Q: What does PBEsol give for a neutral Al-on-Ga antisite defect in a sheet of GaAlSe₃ (60-atom cell)?
A: The ionization potential is 6.1 eV.

Task: estimate the HSE06 result for an AuAg₅(110) slab (#123) (8.1 Å film) (remark: doubtful: it includes the strain energy of another functional's geometry).
Answer: surface energy 0.9 J/m²

Q: What does r²SCAN give for MgCdZn₂O₄ (#160)?
A: The lattice constant a is 3.291 Å and the lattice constant c is 32.94 Å.

Q: What does BEEF-vdW give for an inverse trirutile Cr₂WO₆(100) slab (9.1 Å film) (remark: not the ground state)?
A: The ionization potential is 5.9 eV.

Task: estimate the PET-MAD-S 1.6 (machine-learned potential) result for Hf₂Zr₂GaSi (#5).
Answer: volume 20 Å³ per atom

Task: estimate the r²SCAN result for Pd at the Ni position (site 1 of 2) in Ni₃Al₂ (#43) (1 in 18).
Answer: density of states within about 0.4 eV of the Fermi level 0.598 states/eV per atom

Task: estimate the PBEsol result for Pd3Zn2O8 (C2/m).
Answer: hole mass (harmonic mean over directions) 2.664 m_e, shear modulus (Hill average) 27.93 GPa, Young's modulus (Hill average) 78.67 GPa, Poisson's ratio (Hill average) 0.408 and longitudinal speed of sound in a polycrystal 5.226 km/s

Q: What does CAM-B3LYP give for a neutral Zn-on-Sr antisite defect in BaSrZnWO₆ (#216) (40-atom cell) (remark: doubtful: the cell's symmetry or starting geometry may have kept it from a lower structure)?
A: The computed widest gap near the Fermi level is 5.426 eV and the computed gap between filled and empty levels is 5.426 eV.
In experiments on undoped BaSrZnWO6 (Fm-3m), the band gap is 3.5 eV (powder, 295 K, diffuse reflectance).